PET-OMat-S (machine-learned potential) predicts that HfCoSi (F4̄3m) has a volume of 16 Å³/atom. Experiment gives BN (F-43m) a volume of 5.91 Å³/atom (diffraction). GFN1-xTB (tight binding) gives BN (F-43m) a volume of 6 Å³/atom. rigid-ion Morse (force field) gives Ba₂ZrSnO₆ (Fm3̄m) a volume of 14 Å³/atom. DFT-PBE predicts that HfSnS₄ (I4₁/a) has a volume of 21 Å³/atom. r2SCAN+rVV10 gives ordered W₀.₅Mo₀.₅O₃ (Pmn2₁) a volume of 12 Å³/atom. Stillinger-Weber (force field) gives ordered Cd₀.₅Zn₀.₅Te (R3m) a volume of 31 Å³/atom. rVV10 predicts that MgCdPb₂O₄ (I4mm) has a volume of 18 Å³/atom. r2SCAN+D3(BJ)-ATM gives KLaZr₂O₆ (P4/mmm) a volume of 14 Å³/atom. PET-OMat-S (machine-learned potential) predicts that InGaPAs (I2₁2₁2₁) has a volume of 25 Å³/atom. r2SCAN+rVV10 predicts that Sn4SeS7 (P3m1) has a volume of 24 Å³/atom. DFT-PBEsol predicts that SrAuSi3 (I4mm) has a volume of 19 Å³/atom. PET-MAD-S 1.6 (machine-learned potential) gives ZrCuSiP (P4/nmm) a volume of 15 Å³/atom. In experiments on In2S3 (R-3c), the volume is 21.83 Å³/atom (diffraction). MACE-MPA-0 (machine-learned potential) predicts that indium sulfide (R3̄c) has a volume of 23 Å³/atom. SevenNet-0 (machine-learned potential) predicts that SrPbZrHfO₆ (I4̄) has a volume of 14 Å³/atom. DFT-PBEsol gives KH₂OBr₃ (Pc) a volume of 23 Å³/atom. DFT-r2SCAN gives ordered Zr₀.₂₅Ti₀.₇₅O₂ (I4̄2m) a volume of 10 Å³/atom. PET-MAD-S 1.6 (machine-learned potential) predicts that La3Pt3InGa2 (Amm2) has a volume of 23 Å³/atom. DFT-PBEsol gives LiCuO₂ (C2/m) a volume of 9 Å³/atom. EAM (force field) gives NiCu₂ (Immm) a volume of 12 Å³/atom. Measurements on CdTe (F-43m) find a volume of 34.01 Å³/atom (diffraction). PET-MAD-S 1.6+D3(BJ) (machine-learned potential) predicts that zinc-blende CdTe (F-43m) has a volume of 35 Å³/atom. PET-OMat-S (machine-learned potential) gives AlGa3PAs2Sb (Cm) a volume of 24 Å³/atom. MACE-MPA-0 (machine-learned potential) gives Ti₂Mo₂CN₃ (Imm2) a volume of 10 Å³/atom. DFT-PBEsol gives TiPt3Si3Ge (Pm) a volume of 15 Å³/atom. rigid-ion Morse (force field) predicts that Mg₂ZnSiO₅ (Cmme) has a volume of 11 Å³/atom. DFT-PBE predicts that HfWO₄ (Cmmm) has a volume of 12 Å³/atom. DFT-PBE predicts that W₂Mo (Cmmm) has a volume of 16 Å³/atom. Measurements on SiO2 (P3221) find a volume of 12.54 Å³/atom (diffraction). SevenNet-0 (machine-learned potential) predicts that silica (P2₁) has a volume of 16 Å³/atom. DFT-PBEsol gives Hf4Ni4Pb3Si (P-43m) a volume of 18 Å³/atom. DFT-PBE predicts that NaCuMoN₂ (P4̄m2) has a volume of 15 Å³/atom. PET-OMat-S (machine-learned potential) predicts that Ir3NiPt2Cu3 (P31m) has a volume of 14 Å³/atom. rigid-ion Morse (force field) gives Ti₂GeO₆ (C2) (remark: doubtful) a volume of 18 Å³/atom. PET-OMat-S (machine-learned potential) gives Ga2Al2P3As (R3m) a volume of 22 Å³/atom.